DFT results

## KSe2Ta [P6_3/mmc, no. 194]
revPBE0 results
theoretical band-gap energy: 1.8 eV

## BaCu2GeSn [I4mm, no. 107], biaxially strained by -1.2% in the (001) plane
hybrid DFT (HSE06) results
theoretical band-gap energy: 0.0 eV

## Ge4S3SnTe2 [R3m, no. 160], biaxially strained by +2.4% in the (0001) plane
DFT (r2SCAN) results
theoretical band-gap energy: 0.7 eV

## C5H5BrClN [Pca21], at 2 GPa
HLE16 results
theoretical band-gap energy: 2.6 eV

## Co3Cu2Nb4Ni3 [Pm, no. 6], biaxially strained by -1.6% in the (001) plane
r2SCAN+SOC results
theoretical band-gap energy: 0.0 eV

## CaHf3O9Pb2 [Cmmm, no. 65], at a pressure of 3 GPa
evGW@r2SCAN results
theoretical band-gap energy: 3.9 eV

## C12H24N2S2 [P-1, no. 2], at a pressure of 3 GPa
evGW0@r2SCAN results
theoretical band-gap energy: 4.4 eV

## Rb3NiH6 [Fm-3m]
DFT (LDA) results
theoretical band-gap energy: 0.0 eV

## Ag6F8Sr [R-3, no. 148]
HSEsol results
theoretical band-gap energy: 2.3 eV

## CaLaAlSn [Amm2], on the lattice of CaLaGaSn
DFT (LDA) results
theoretical band-gap energy: 0.0 eV

## Ag2InBiI6 [R3], on the lattice of K2InBiI6
LC-ωPBE results
theoretical band-gap energy: 7.2 eV

## Fe2InMn [P4/mmm, no. 123]
HISS results
remark: doubtful: it relaxed to a cell whose proportions differ from the given one's by over 8%
theoretical band-gap energy: 0.0 eV

## AsB2Ga2In2Sb5 [Pmm2, no. 25]
DFT (PBEsol) results
theoretical band-gap energy: 0.0 eV

## AsGa5P2Sb2 [I-4m2, no. 119], (001) biaxial strain, ε∥ = -3%, ε⊥ = 0
DFT (LDA) results
theoretical band-gap energy: 0.5 eV

## AlSnTa4 [I422, no. 97]
DFT (r2SCAN) results
theoretical band-gap energy: 0.0 eV

## Ga2Mn2Sm [I4/mmm, no. 139]
PBEsol+DMFT results
remark: not the ground state; 4f levels left out
theoretical band-gap energy: 0.0 eV

## AuGe4GaSb4 [P2], at 3 GPa
hybrid DFT (HSE06) results
theoretical band-gap energy: 0.0 eV

## NiW7 [I4/mmm, no. 139]
DFT (r2SCAN) results
theoretical band-gap energy: 0.0 eV

## Cs3H2F [P-3m1]
GW (G0W0 from PBEsol) results
theoretical band-gap energy: 4.9 eV

## P2W [C2/m, no. 12]
hybrid DFT (HSE06) results
theoretical band-gap energy: 0.0 eV
experiment: P2W (Cmc21): band gap 0 eV (a metal, no gap)

## COSe [R3m, no. 160], keeping the COS lattice
HSE06+D3(BJ) results
theoretical band-gap energy: 4.9 eV

## Y3Zn2Ga [P-3m1], +1.6% biaxial strain in the (0001) plane
AM05 results
theoretical band-gap energy: 0.0 eV

## Cs2I6InLu [P4/mmm, no. 123], P4/mmm configuration, 33% heteroatomic pairs
WC results
theoretical band-gap energy: 0.0 eV

## Ag2AlGaS6Zn2 [P1, no. 1]
DD-RSH-CAM+SOC results
theoretical band-gap energy: 2.7 eV